First-principles data

Cs2AgSbCl6 double perovskite (Fm-3m), +1.8% shear strain between [110] and [001] by TPSS → computed Eg 1.46 eV
cadmium tin nitride (CdSnN2) (R3m) by PBE+D3(BJ) → computed Eg 0.00 eV
Ba2ZrSnO6 (P4/mmm) by GW (G0W0 from PBE) → computed Eg 5.08 eV; vs experiment: BaZr0.5Sn0.5O3 (alloy, Pm-3m): band gap = 4.2 eV (UV-vis diffuse reflectance at room temperature)
zinc blende GeSi, at 4 GPa by HSEsol → computed Eg 0.99 eV; vs experiment: Si0.5Ge0.5 (alloy, amorphous): optical gap = 1.45 eV (film, hydrogenated a-Si,Ge:H, about 50 at.% Ge, glow discharge, Tauc plot)
IrMo (P-6m2) by DFT-LDA → computed Eg 0.00 eV; vs experiment: IrMo (Pmma): band gap = 0 eV (a metal, no gap)
niningerite (magnesium sulphide) by BLYP+D3 → computed Eg 2.70 eV
Ge4SSe2Te (Pm), +1.5% uniaxial strain along [001] by DFT (PBEsol) → computed Eg 0.52 eV
Cs2AgBiCl6 (Fm-3m), at 4 GPa by PW91 → computed Eg 1.48 eV; vs experiment: Cs2AgBiCl6 (Fm-3m): optical gap = 2.5 eV (from a Tauc plot for an indirect gap, at an unstated temperature, by diffuse reflectance, on a single crystal)
Al2As5Ga2In (Cm), +2% uniaxial strain along [010] by HSE06@PBE → computed Eg 1.11 eV
C6Cu (P6/mmm) by r2SCAN+rVV10 → computed Eg 0.00 eV
hafnia (HfO2) (Pca21), +2% uniaxial strain along [100] by DFT (PBEsol) → computed Eg 4.34 eV; vs experiment: unstrained HfO2 (monoclinic, P21/c): band gap = 6.0 eV (approximate)
Ca3Cl2Cu2O4 (I4/mmm), -1% biaxial strain in the (001) plane by DFT (PBEsol) → computed Eg 0.00 eV; vs experiment: unstrained Ca3Cl2Cu2O4 (I4/mmm): band gap = 1.4 eV (single crystal, 77 K, scanning tunnelling spectroscopy)
AlBN2 (P3m1) by HSE06@PBE → computed Eg 5.53 eV
Ba2HfO6Zr (P4/mmm), at 12 GPa by DFT-LDA → computed Eg 3.23 eV
C3Nb2SiTa2 (R3m), -0.75% uniaxial strain along [0001] by DFT-LDA → computed Eg 0.00 eV
Ge3Si11 (R3m) by revTPSS → computed Eg 0.21 eV